monoclinic AlGa5P6 [Cm] by DFT (PBE) => hole effective mass (harmonic mean over directions) 0.224 m₀
monoclinic PtCrO2 [C2/m], ε_biax = -2% in the (010) plane by DFT (PBEsol) (remark: doubtful: the average over energy may be far from the value at the Fermi level itself, and can even change the other way) => density of states N(E) averaged over approximately EF ± 0.4 eV 0.159 states/eV per atom
rhombohedral In2Sc5N7 [R-3m], ε_biax = +1.5% in the (0001) plane by DFT (PBE) => hole effective mass (harmonic mean over directions) 0.578 m₀, E_strain 6.871 meV/atom, average in-plane stress (tensile positive) 6.203 GPa
rhombohedral Ni3Co [R-3m] by DFT (PBEsol) => formation energy per atom 0.00 eV atom⁻¹
gamma′-GaNi3 by DFT (PBEsol) => C12 175.3 GPa, C44 128.5 GPa, largest local spin magnetic moment μ_spin 0.258 μB [observed: C12 123.2 GPa (rectangular parallelepiped resonance), C44 107.5 GPa (rectangular parallelepiped resonance)]
hexagonal ReTiS2Te2 [P-6m2] by DFT (PBE) (remark: doubtful: it includes the strain energy of another functional's geometry) => formation energy per atom -0.33 eV atom⁻¹
W2Mo5N7 [P-6m2] by rev-vdW-DF2 => density of states N(E) averaged over approximately EF ± 0.4 eV 0.565 states/eV per atom
trigonal ordered TlGaS0.25Se1.75 [P3m1] by PBE+D3(BJ) => formation energy per atom -0.33 eV atom⁻¹
fluorite IrO2 [Fm-3m] by WC (remark: doubtful: it includes the strain energy of another functional's geometry) => energy relative to the rutile phase 406.8 meV/atom
antifluorite SnMg2, at a pressure of 4 GPa by DFT (PBEsol) => calculated band gap 0.00 eV [observed: SnMg2 (antifluorite, Fm-3m) at ambient pressure: band gap 0.21 eV (298 K)]
orthorhombic ordered In0.5Al0.5As0.375Sb0.625 [Pmm2] by TPSS (remark: doubtful: it includes the strain energy of another functional's geometry) => formation energy per atom -0.16 eV atom⁻¹
orthorhombic PdPtGeSi [Pmc21] by DFT (PBE) => formation energy per atom -0.51 eV atom⁻¹
hexagonal HgTe [P63mc] by rSCAN => V/N 35.8 A^3/atom [observed: HgTe (F-43m): volume 33.85 Å³/atom (diffraction)]
monoclinic Ni2Co3Si10 [C2/m], -3% [010] uniaxial strain by DFT (PBE) => density of states N(E) averaged over approximately EF ± 0.4 eV 0.218 states/eV per atom, E_strain 7.304 meV/atom, uniaxial stress (+ tensile, − compressive) -5.881 GPa
Cd4PTe2Br [Pmm2], +2.4% uniaxial strain along [100] by DFT (PBE) => longest Te bond length in the first coordination shell 2.975 Å, average lateral strain -0.882 %
rhombohedral ZrHf2CAs [R3m] by PET-MAD-S 1.6 (machine-learned potential) => formation energy per atom -0.79 eV atom⁻¹
monoclinic AlIn2PAs2 [Cm], at a pressure of 4.5 GPa by DFT-LDA => calculated band gap 1.00 eV
monoclinic ScLuSi2O7 [C2], -2.25% strain along [100], no Poisson relaxation by LAK => calculated min. direct gap 5.517 eV
tetragonal TaBiBa2O6 [P4/mmm] by DFT (PBE) => density of states N(E) averaged over approximately EF ± 0.2 eV 0.089 states/eV per atom
Li2O [Fm-3m], +3.6% biaxial strain in the (110) plane by PET-MAD-S 1.6 (machine-learned potential) (remark: without LO-TO splitting) => top zone-centre optical mode 549 cm^-1 [observed: unstrained Li2O (antifluorite, Fm-3m): highest zone-centre phonon 520 cm⁻¹ (powder, Raman spectroscopy)]
orthorhombic ordered In0.5Ga0.5Se0.5Te0.5 [Pbcm] by DFT (PBEsol) => density 6.164 g/cm3, average nearest-neighbor distance ⟨dNN⟩ 2.707 Å, a-axis lattice constant 8.043 Å, unit-cell parameter b 8.065 Å, cell parameter along the c axis 6.496 Å
Ag2TaNbO6 [R-3] by DFT (PBEsol) => hole effective mass (harmonic mean over directions) 1.722 m₀
rock-salt NaBr by HSE06@PBE => calculated band gap 5.31 eV [observed: band gap 7.5 eV (NaCl structure, approximate value)]
rhombohedral TiSiC2 [R3m] by HSE06 hybrid DFT => calculated band gap 2.07 eV